We ran r2SCAN meta-GGA on Pd2Si3Ge (space group Pn-3m) and found that its volume is 16.5 Å³ per atom. When La2O6RuTi (space group P4/mmm) is calculated with MACE-MPA-0 (machine-learned potential), the volume is 12.6 Å³ per atom. When NaGeP (space group P63mc) is calculated with DFT (PBEsol), the volume is 21.4 Å³ per atom. When AuCaIn4IrSr (space group P1) (biaxially strained by -1% in the (001) plane) is calculated with PET-MAD-S 1.6 (machine-learned potential), the volume is 23.7 Å³ per atom. We ran SevenNet-0 (machine-learned potential) on Ba3Cr2O8 (space group R-3m) (biaxially strained by +1.5% in the (10-10) plane) and found that its volume is 16.6 Å³ per atom. In experiments on unstrained Ba3Cr2O8 (R-3m), the volume is 15.74 Å³/atom (diffraction). When MgPtNiIn (space group F-43m) (at 2 GPa) is calculated with DFT (PBEsol), the volume is 15.2 Å³ per atom. We ran DFT (PBEsol) on P5Ti4 (space group I4/m) and found that its volume is 16.0 Å³ per atom. We ran rVV10 on C3S8 (space group P-1) (external pressure of 1 GPa) and found that its volume is 19.4 Å³ per atom. In experiments on C3S8 (P-1) at ambient pressure, the volume is 20.98 Å³/atom (diffraction). When CaO4V2 (space group Cmcm) is calculated with HSE06 hybrid DFT (remark: not the ground state; doubtful), the volume is 10.0 Å³ per atom. When CaO4V2 (Pnma) is measured, the volume is 10.54 Å³/atom (diffraction). When BiGaHf2Ni2 (space group P-4m2) is calculated with DFT (PBEsol), the volume is 17.9 Å³ per atom. When Ag4Co (space group Ibam) (uniaxial strain ∥ [100]: -0.75%) is calculated with r2SCAN meta-GGA, the volume is 16.5 Å³ per atom. When KN2P (space group Fd-3m) is calculated with r2SCAN meta-GGA, the volume is 12.7 Å³ per atom. When AuCuInNi (space group F-43m) is calculated with DFT (PBEsol), the volume is 14.5 Å³ per atom. When V4Ta5 (space group I4/mmm) is calculated with PET-OMat-S (machine-learned potential), the volume is 16.2 Å³ per atom. When C2TaV2 (space group R-3m) (biaxially strained by +1.6% in the (11-20) plane) is calculated with r2SCAN meta-GGA, the volume is 11.4 Å³ per atom. When plattnerite (O2Pb) (biaxially strained by +0.5% in the (110) plane) is calculated with DFT (PBEsol), the volume is 14.3 Å³ per atom. As measured, unstrained O2Pb (P42/mnm) has a volume of 13.88 Å³/atom (diffraction).